Calculations on B20 OsSi (-1% (111) biaxial strain) with MACE-MPA-0 (machine-learned potential) (remark: without LO-TO splitting) yield a highest zone-center phonon of 435 cm⁻¹. With PBEsol, we obtain for SrMgSe2 (R-3m) (+0.75% biaxial strain in the (0001) plane) (remark: without LO-TO splitting) a highest zone-center phonon of 249 cm⁻¹. With PBEsol, we obtain for WMoO6 (Imma, orthorhombic) (remark: without LO-TO splitting) a highest zone-center phonon of 1035 cm⁻¹. Calculations on zinc-blende ZnS (F-43m) (+2.4% biaxial strain in the (001) plane) with PBE (remark: without LO-TO splitting) yield a highest zone-center phonon of 252 cm⁻¹. As measured, unstrained ZnS (F-43m) has a highest zone-centre phonon of 277 cm⁻¹ (Raman scattering at room temperature). With MACE-MPA-0 (machine-learned potential), we obtain for Ta8C5 (R-3m, rhombohedral) (remark: without LO-TO splitting) a highest zone-center phonon of 677 cm⁻¹. With PBEsol, we obtain for B3 MgS (remark: without LO-TO splitting) a highest zone-center phonon of 333 cm⁻¹. In the lab, MgS (Fm-3m) shows a highest zone-centre phonon of 240 cm⁻¹ (infrared spectroscopy). With PET-OMat-S (machine-learned potential), we obtain for W4AlS8 (F-43m, cubic) (remark: without LO-TO splitting) a highest zone-center phonon of 431 cm⁻¹. With PET-OMat-S (machine-learned potential), we obtain for Sc2BN3 (C2/m) (remark: without LO-TO splitting) a highest zone-center phonon of 1208 cm⁻¹. With rev-vdW-DF2, we obtain for BN (Fmm2) (+2.4% uniaxial strain along [100]) (remark: without LO-TO splitting) a highest zone-center phonon of 1311 cm⁻¹. In the lab, unstrained BN (hexagonal, P63/mmc) shows a highest zone-centre phonon of 1370 cm⁻¹ (Lorentz oscillator parameters from literature infrared data). Calculations on AgCuAl (R3m) with PET-OMAD-S (machine-learned potential) (remark: without LO-TO splitting) yield a highest zone-center phonon of 302 cm⁻¹. With PET-OMat-S (machine-learned potential), we obtain for Pb2Hg6SeSTe6 (R3m, rhombohedral) (remark: without LO-TO splitting) a highest zone-center phonon of 204 cm⁻¹. With MACE-MPA-0 (machine-learned potential), we obtain for Sr3Ti2SnO9 (P4/mmm) (remark: without LO-TO splitting) a highest zone-center phonon of 751 cm⁻¹.